Computed values

Pt5Se4 (P21/c); PET-OMat (a learned potential that was trained on PBE), at its own relaxed structure and not DFT's; energy of formation: -0.3 eV per atom [measured: formation enthalpy = -63.4 kcal/mol (298 K)]
BaEu$_{2}$ZnO$_{5}$ (Pnma); RPBE; energy of formation: -2.3 eV per atom
NaInO$_{2}$ (R-3m); MS2; energy of formation: -1.7 eV per atom
InBr3 (C2/m); rVV10; energy of formation: -0.8 eV per atom [measured: formation enthalpy = -97.2 kcal/mol (298 K)]
hexagonal perovskite Ba$_{3}$MgSb$_{2}$O$_{9}$; PBE+D3; energy of formation: -2.4 eV per atom
EuCdGeS$_{4}$ (Ama2); HSEsol; energy of formation: -1.1 eV per atom
rock-salt BaSe (Fm-3m); GGA-PBEsol; energy of formation: -2.1 eV per atom [measured: formation enthalpy = -89 kcal/mol (298.15 K)]
Tl2BiP2S7 (C2/c); r2SCAN0; energy of formation: -0.5 eV per atom
rock-salt CsF (Fm-3m); revTPSS; energy of formation: -2.6 eV per atom [measured: formation enthalpy = -132 kcal/mol, or -2.86 eV/atom (298 K)]
La$_{3}$Ni (Pnma); optB86b-vdW; energy of formation: -0.2 eV per atom [measured: formation enthalpy = -52.1 kJ/mol]
K2Zn(CN)4 (Fd-3m); revPBE; energy of formation: -0.1 eV per atom [measured: formation enthalpy = -100 kJ/mol (298 K)]
Tl$_{2}$Hg$_{3}$Se$_{4}$ (C2/c); r²SCAN; energy of formation: -0.3 eV per atom
NaYbP$_{2}$S$_{6}$ (P-1); GGA-PBE; energy of formation: -0.8 eV per atom
CrB-type ZrPt; optB86b-vdW; energy of formation: -1.1 eV per atom [measured: formation enthalpy = -190 kJ/mol]
CsYZnSe$_{3}$ (Cmcm); r2SCAN+rVV10; energy of formation: -1.7 eV per atom
BaCu2GeS4 (P3121); rVV10; energy of formation: -0.9 eV per atom
columbite-type MgNb$_{2}$O$_{6}$; PBE0; energy of formation: -2.9 eV per atom [measured: formation enthalpy = -2576 kJ/mol, or -2.966 eV/atom (powder, DSC heat of reaction of MgO with Nb2O5)]
Cs$_{2}$AgBiBr$_{6}$ double perovskite; GGA-PBE; energy of formation: -1.1 eV per atom
CdI2-type FeI$_{2}$; B3LYP (remark: it relaxed far from the starting structure); energy of formation: -0.6 eV per atom [measured: formation enthalpy = -116 kJ/mol (trigonal)]
rock-salt TiN; r²SCAN; energy of formation: -1.9 eV per atom [measured: formation enthalpy = -80.5 kcal/mol, or -1.75 eV/atom (face-centred cubic)]
B1 HfC; BLYP; energy of formation: -0.9 eV per atom [measured: formation enthalpy = -230.3 kJ/mol (B1, 298 K)]
IrSe$_{2}$ (Pnma); HSE06+D3; energy of formation: -0.5 eV per atom
Cs$_{2}$HgSn$_{3}$S$_{8}$ (P2$_{1}$2$_{1}$2$_{1}$); HSE06, corrected for spin-orbit coupling; energy of formation: -0.7 eV per atom
kesterite copper zinc germanium sulfide; B3LYP; energy of formation: -0.6 eV per atom
AlCl3 (C2/m); B3LYP (remark: it relaxed far from the starting structure); energy of formation: -1.7 eV per atom [measured: formation enthalpy = -704 kJ/mol (monoclinic, 298.15 K)]
HfAu$_{2}$ (I4/mmm); BLYP; energy of formation: -0.6 eV per atom
fluorapatite (Ca$_{5}$(PO$_{4}$)$_{3}$F); HSEsol; energy of formation: -3.2 eV per atom [measured: formation enthalpy = -13744 kJ/mol for Ca10(PO4)6F2 (apatite, 298.15 K)]
CeCu2Si2 (I4/mmm); BLYP; energy of formation: -0.5 eV per atom
corundum-type Rh$_{2}$O$_{3}$; vdW-DF3-opt2; energy of formation: -0.9 eV per atom [measured: Rh2O3 (phase not stated): formation enthalpy = -91.5 kcal/mol, or -0.794 eV/atom (298 K)]
Ti$_{2}$AlC MAX phase (P6$_{3}$/mmc); DFT-LDA; energy of formation: -0.8 eV per atom
ZrGeO$_{4}$ (I4$_{1}$/a); PBE0; energy of formation: -2.7 eV per atom
Tl$_{2}$Hg$_{3}$Te$_{4}$ (C2/c); revTPSS; energy of formation: -0.2 eV per atom